DFT results

At the DFT (PBEsol) level, MnFe$_2$Ni (space group P$\bar{6}$m2) (remark: doubtful) shows a volume of 10.1 Å³ per atom. According to DFT (r2SCAN), MnAu$_2$Ga (space group Fm$\bar{3}$m) has a volume of 16.4 Å³ per atom. At the WC level, cubic BaSnO3 (space group Pm-3m) shows a volume of 14.3 Å³ per atom. In the lab, BaSnO3 (Pm-3m) shows a volume of 13.87 Å³/atom (diffraction). According to DFT (PBEsol), Fe$_4$CoPdNi$_2$ (space group I4mm) has a volume of 11.4 Å³ per atom. According to DFT (PBEsol), Tl$_2$VCl$_6$ (space group Fm$\bar{3}$m) has a volume of 24.4 Å³ per atom. According to DFT (PBEsol), ordered ScSe$_{0.8}$S$_{0.2}$ (space group I4/m) has a volume of 19.2 Å³ per atom. At the SG4 level, TiNb$_4$ (space group C2/m) shows a volume of 17.3 Å³ per atom. According to DFT (PBEsol), InTiF$_5$ (space group Imm2) has a volume of 19.0 Å³ per atom.